Compound & Space group & Case & observed & Method & Remark & E_form [eV per atom] \\
\hline
Ba3SrMg2S4Br4 & Amm2 & - & - & PBEsol & - & -2.03 \\
V2O5 & P2_1/c, monoclinic & two-dimensional (2D) nanosheet, 1-layer-thick film & - & LDA & doubtful: it includes the strain energy of another functional's geometry & -2.39 \\
Ca2Ni2GaC & Immm & - & - & HSE06 & doubtful: it includes the strain energy of another functional's geometry & -0.28 \\
MnCo2Ge & P4/mmm, tetragonal & - & MnCo2Ge (Fm-3m): formation enthalpy -127 kJ/mol (give or take 0.031, at 298 K, by direct synthesis calorimetry) & PET-OMat-S (machine-learned potential) & - & -0.21 \\